Calculated properties

Crystal  Space group  System  Method  Remark  Result  measured
CdMnSeTe  Cm  -  PBEsol  -  volume 29 Å³ per atom  -
indium gallium aluminum nitride In$_{2}$GaAl$_{3}$N$_{6}$  Cm  +1.5% biaxial strain in the (001) plane  LDA  -  computed smallest direct gap 1.420 eV  -
Si$_{2}$GeSn  R3m  -1.5% biaxial strain in the (10-10) plane  PBE  -  volume 24 Å³ per atom  -
Co2PtCu4  R3m  -  PBEsol  -  density of states within about 0.2 eV of the Fermi level 0.775 states/eV per atom; spin polarisation near the Fermi level -56.74 %; largest spin moment on one atom 1.743 μB  -
wurtzite AlN  -  -0.8% biaxial strain in the (10-10) plane  PBE+D3(BJ)  -  energy relative to the unstrained cell 1.838 meV/atom; mean in-plane stress, positive in tension -3.256 GPa  -
Co$_{4}$GeSi  P$\bar{6}$m2  -  r²SCAN  -  density of states within about 0.2 eV of the Fermi level 0.813 states/eV per atom  -
strontium aluminum hafnium oxide SrAl$_{2}$HfO$_{6}$  R32  -  MACE-MPA-0 (machine-learned potential)  -  lowest optical phonon at the zone centre (negative if imaginary) -227.2 cm⁻¹  -
NiAs-type CrSb  P6$_{3}$/mmc  spins ferromagnetic  PW91  -  computed band gap 0.0 eV  CrSb (P63/mmc): band gap = 0 eV (a metal, no gap)
lithium hafnium oxide Li$_{8}$HfO$_{6}$  R$\bar{3}$  -  PBEsol  -  volume 9 Å³ per atom  -
vanadium molybdenum boride VMoB$_{4}$  Pmmm  on the lattice of NbMoB4  PBE  -  density of states within about 0.2 eV of the Fermi level 0.537 states/eV per atom  -
PbSiC$_{2}$  P$\bar{6}$m2  -  LDA  -  volume 17 Å³ per atom  -
ZnSiO$_{3}$  Imm2  -1% uniaxial strain along [010]  PBE  -  computed smallest direct gap 2.384 eV  -
molybdenum aluminum selenide Mo$_{4}$AlSe$_{8}$  F$\bar{4}$3m  -  PBEsol  -  volume 20 Å³ per atom  -
indium gallium selenide In$_{3}$GaSe$_{4}$  P3m1  +1% biaxial strain in the (0001) plane  PET-OMAD-S+D3(BJ) (machine-learned potential)  -  volume 27 Å³ per atom  -
tungsten molybdenum carbide W$_{4}$MoC$_{5}$  Cm  -3% uniaxial strain along [010]  MACE-MPA-0 (machine-learned potential)  -  energy relative to the unstrained cell 19.29 meV/atom; uniaxial stress, positive in tension -20.50 GPa  -
titanium molybdenum carbide Ti$_{4}$MoC$_{5}$  R$\bar{3}$m  -  PBEsol  -  density of states within about 0.2 eV of the Fermi level 0.258 states/eV per atom  -
In2ScAlO6  P-6m2  -  LDA  -  volume 12 Å³ per atom  -
In$_{4}$S$_{3}$Te$_{3}$  Immm  at 2 GPa  PBE+D3(BJ)  -  volume 25 Å³ per atom  -
cadmium zinc sulfide CdZnS$_{2}$  P3m1  P3m1 order with 38% unlike pairs  PBEsol  -  volume 22 Å³ per atom  -
ordered Ba0.5Sr0.5HfS3  P-6m2, #187  -  PBE  doubtful: the gap is so narrow that the bands may be crossed or inverted  computed smallest direct gap 0.092 eV  -
sodium gold bromide Na$_{3}$AuBr$_{4}$  I4/mmm  -  PBEsol  -  computed band gap 0.2 eV  -
HfTi3Si4  Pmn21  -  PW91  doubtful: the average over energy may be far from the value at the Fermi level itself, and can even change the other way  density of states within about 0.4 eV of the Fermi level 0.395 states/eV per atom  -
AlNbO4  Imm2  +3% biaxial strain in the (001) plane, other dimensions held  PBE  -  energy relative to the unstrained cell 24.23 meV/atom; mean in-plane stress, positive in tension 7.249 GPa  -
Sn$_{2}$GeSi$_{3}$N$_{8}$  C2  -1.6% biaxial strain in the (001) plane  PBE  -  electron effective mass 0.29 electron masses  -
ZrSn2SiO8  P3m1  -  PBEsol  -  electron effective mass 0.74 electron masses  -
Ni$_{3}$PdGe$_{2}$Si$_{2}$  Pm  -  PBE  -  density of states within about 0.2 eV of the Fermi level 0.295 states/eV per atom  -
zirconium titanium nitride ZrTi$_{3}$N$_{4}$  C2/m  -1.5% uniaxial strain along [001]  PBE  -  longest distance from N to its first shell of neighbours 2.230 Å; mean transverse strain 0.392 %  -
GeSi$_{2}$O$_{6}$  C222  at 12 GPa  PBE  -  computed smallest direct gap 4.606 eV  -
KMgBiH6 (potassium magnesium bismuth hydride)  P3m1, trigonal  -  MACE-MPA-0 (machine-learned potential)  -  volume 18 Å³ per atom  -
chalcopyrite InCuS$_{2}$  I$\bar{4}$2d  -1% biaxial strain in the (001) plane  PBE  -  strain normal to the (001) plane 1.289 %  -
thorium bismuth telluride ThBiTe  P4/nmm  -  r²SCAN  -  elastic constant C33 122.3 GPa; elastic constant C44 30.44 GPa; Poisson's ratio (Hill average) 0.312; longitudinal speed of sound in a polycrystal 3.317 km/s; transverse speed of sound in a polycrystal 1.735 km/s; elastic Debye temperature 182.9 K  -
Ti2Si3C5  P3m1  at 5 GPa  HSE06  -  computed band gap 2.0 eV  -